First-principles data

With HSEsol, we obtain for CdHgSeTe (112̄0) [P3m1] (4.5 Å thick film) an ionization energy of 6.05 eV.
With DFT-PBEsol, we obtain for a substitutional gold impurity at the magnesium site in rock-salt MgO (Au doping level: 6.25%) a theoretical largest energy gap near the Fermi level of 1.491 eV and a theoretical highest occupied to lowest unoccupied eigenvalue gap of 0.469 eV. In the lab, undoped MgO (magnesia, Fm-3m) shows a band gap of 7.8 eV.
With DFT-PBE, we obtain for a substitutional indium impurity at the tin site in a sheet of SnO₂ (In doping level: 8.33%) an electron work function of 8.19 eV.
Calculations on ZrTiO4 [Pmma] with DFT-PBEsol yield a theoretical band gap Eg of 2.06 eV. Experiment gives ZrTiO4 (alloy, Pbcn) a band gap of 3.65 eV (diffuse reflectance at room temperature).
With DFT-PBE, we obtain for Hf substituting for W in WMoCuAl5 [P4/mmm] (1 in 4) a cell parameter a of 3.786 angstrom, a c-axis lattice parameter of 8.378 angstrom, an average nearest-neighbor distance at the 12-coordinate dopant site of 2.774 angstrom and a relative change in mean atomic volume of 1.741 %.
With WC, we obtain for B1 PbSe a theoretical largest energy gap near the Fermi level of 0.320 eV and a theoretical highest occupied to lowest unoccupied eigenvalue gap of 0.320 eV. Experimentally, PbSe (Fm-3m) has a band gap of 0.26 eV (rocksalt, direct).
With DFT-PBEsol, we obtain for a neutral magnesium vacancy defect (site 1 of 6) in MgAg [P3m1] (48-atom host supercell, Mg-rich regime) (remark: doubtful) a formation enthalpy of 0.89 eV.
With MACE-MPA-0 (machine-learned potential), we obtain for ordered Mg₀.₇₅Zn₀.₂₅O (100) [I4/mmm] (4.3 Å thick film) a γ_surf of 0.74 J m⁻².
With DFT-PBEsol, we obtain for TiSiC₂ (112̄0) [P3m1] (9.7 Å thick film) a γ_surf of 2.05 J m⁻².
Calculations on a neutral Cu interstitial in HfZrGe2O8 [I-4] (24-atom cell) with DFT-PBE yield a maximum host-atom displacement Δr_max of 0.302 angstrom.
With PBE+D4, we obtain for a neutral gallium vacancy defect in In₃GaSe₃S [P3m1] (supercell size: 32 atoms) a largest single-site spin moment (m_max) of 0.078 μB.
With PET-OMAD-S (machine-learned potential), we obtain for a neutral selenium vacancy defect (site 2 of 4) in TaW₃Se₈ [P6̄m2] (pure-element reservoirs, 36-atom supercell) (remark: doubtful: it includes the strain energy of another functional's geometry) a formation enthalpy of 3.33 eV.